AgPO3 in C2/m was studied in GGA-PBEsol, where its volume equals 10.9 Å³/atom. When AgPO3 (P21/c) is measured, the volume is 13.24 Å³/atom (293 K, diffraction).
Within DFT-LDA, CaAg$_5$Mg in I$\bar{4}$m2 is found to have a volume of 18.4 Å³/atom.
Within r2SCAN meta-GGA, scandium(III) telluride in P2$_1$/m is found to have a volume of 30.7 Å³/atom. Experimentally, Sc2Te3 (Fddd) has a volume of 29.41 Å³/atom (298 K, diffraction).
Within PET-OMat-S (machine-learned potential), Cd$_2$Hg$_2$SeS$_2$Te in Pm is found to have a volume of 29.8 Å³/atom.
Within r2SCAN meta-GGA, WTi$_3$N$_4$ in Pmm2 is found to have a volume of 9.8 Å³/atom.
NiAs-type magnesium selenide was studied in GGA-PBEsol, where its volume equals 20.3 Å³/atom.
Ba$_2$AuCu in Fm$\bar{3}$m was studied in AM05, where its volume equals 29.7 Å³/atom.
Cu2MnSiSe4 in I-42m (+1.6% biaxial strain in the (001) plane) was studied in r2SCAN meta-GGA, where its volume equals 21.9 Å³/atom.
Within MACE-MPA-0 (machine-learned potential), NiAuSn in I4/mmm is found to have a volume of 17.8 Å³/atom.
Ag2HfBr5Cl in Cm was studied in HSE06+D3, where its volume equals 29.7 Å³/atom.
3R-molybdenum disulfide (under biaxial strain of -1.6% in the (0001) plane) was studied in rev-vdW-DF2, where its volume equals 17.5 Å³/atom. As measured, unstrained MoS2 (R3m) has a volume of 17.68 Å³/atom (diffraction).
Within HSE06 hybrid DFT, AuBiOTe in Cmme (at 1.5 gigapascals) is found to have a volume of 21.3 Å³/atom.
Within PET-OMAD-S (machine-learned potential), Ba$_5$CaSi$_2$O$_2$ in Imm2 is found to have a volume of 28.0 Å³/atom.
Within vdW-DF2, ordered Si$_{0.5}$Ge$_{0.125}$Sn$_{0.375}$ in Cm is found to have a volume of 28.3 Å³/atom.
Al4AsSbBi2 in P2/m (at 1.5 GPa) was studied in PET-MAD-S 1.6 (machine-learned potential), where its volume equals 22.8 Å³/atom.
Cu$_2$Ga$_2$SO$_3$ in Cm was studied in GGA-PBEsol, where its volume equals 12.0 Å³/atom.